First-principles data

Q: What does r²SCAN give for AlB4O6N [F-43m]?
A: The enthalpy of formation is -2.56 eV per atom.

Q: What does r²SCAN+rVV10 give for LiVF4 [I4_1md, No. 109]?
A: The enthalpy of formation is -3.28 eV per atom.

Q: What does r²SCAN+rVV10 give for Ba4HgCdP4 [Cm, No. 8]?
A: The enthalpy of formation is -1.05 eV per atom.

Q: What does r²SCAN give for SmFeN2 [P4/mmm, No. 123]?
A: The enthalpy of formation is -0.96 eV per atom.

Q: What does r²SCAN give for palladium dioxide (PdO2) [P-3m1, No. 164]?
A: The enthalpy of formation is -0.43 eV per atom.

Task: estimate the r²SCAN result for TmAg4Al [R3m, No. 160].
Answer: enthalpy of formation -0.25 eV per atom

Q: What does r²SCAN+rVV10 give for CdGaAlTe4 [I-4, No. 82]?
A: The enthalpy of formation is -0.50 eV per atom.

Task: estimate the optB86b-vdW result for LaLu3TeSe5 [P1, No. 1].
Answer: enthalpy of formation -1.76 eV per atom

Experiment gives HfTiO4 (orthorhombic alpha-PbO2 type, disordered, Pbcn) a formation enthalpy of -2034 kJ/mol (powder, 298 K, oxide-melt solution calorimetry with tabulated oxide enthalpies).
Q: What does r²SCAN give for HfTiO4 [P21]?
A: The enthalpy of formation is -3.49 eV per atom.

Task: estimate the r²SCAN result for ReAl [P4/nmm, No. 129].
Answer: enthalpy of formation -0.36 eV per atom

Task: estimate the r²SCAN+rVV10 result for CdSiTe3 [C2/m, No. 12].
Answer: enthalpy of formation -0.20 eV per atom

Task: estimate the r²SCAN result for BaPt2Ga2 [I4/mmm, No. 139] (spin polarisation off).
Answer: enthalpy of formation -0.83 eV per atom

Task: estimate the r²SCAN result for ScMn8Ge4 [P6/mmm, No. 191].
Answer: enthalpy of formation -0.15 eV per atom

Q: What does r²SCAN+U give for Ba2LuUO6 [Fm-3m]?
A: The enthalpy of formation is -3.60 eV per atom.

Task: estimate the r²SCAN+U result for Li2V2O5(SO4) [Cm, No. 8] (spin polarisation off).
Answer: enthalpy of formation -2.14 eV per atom

Task: estimate the r²SCAN result for RbNa2AuO2 [Pnnm, No. 58].
Answer: enthalpy of formation -1.19 eV per atom

In the lab, RbAuCl4 (C2/c) shows a formation enthalpy of -614 kJ/mol (isoperibol solution calorimetry).
Q: What does r²SCAN+rVV10 give for RbAuCl4 [I4/mcm]?
A: The enthalpy of formation is -1.14 eV per atom.

Q: What does r²SCAN+rVV10 give for RbBiMgPdO6 [P312, No. 149]?
A: The enthalpy of formation is -1.45 eV per atom.

As measured, AlI3 (P21/c) has a formation enthalpy of -313.8 kJ/mol, or -0.8131 eV/atom (298 K).
Task: estimate the r²SCAN+D4 result for aluminium iodide (AlI3) [P2_1/c, No. 14].
Answer: enthalpy of formation -0.75 eV per atom

Task: estimate the GGA-PBE result for CdAuI3 [Fddd, No. 70].
Answer: enthalpy of formation -0.38 eV per atom

Q: What does r²SCAN give for K(AsF6)Kr2 [Fm-3m, No. 225]?
A: The enthalpy of formation is -2.08 eV per atom.

Task: estimate the r²SCAN result for CsThTa2N5 [P4/mmm, No. 123].
Answer: enthalpy of formation -1.28 eV per atom

Task: estimate the r²SCAN result for Na9Fe3S8 [Cm, No. 8].
Answer: enthalpy of formation -1.07 eV per atom

Task: estimate the PBE+U result for Gd2Ge2WSiO12 [C2].
Answer: enthalpy of formation -2.72 eV per atom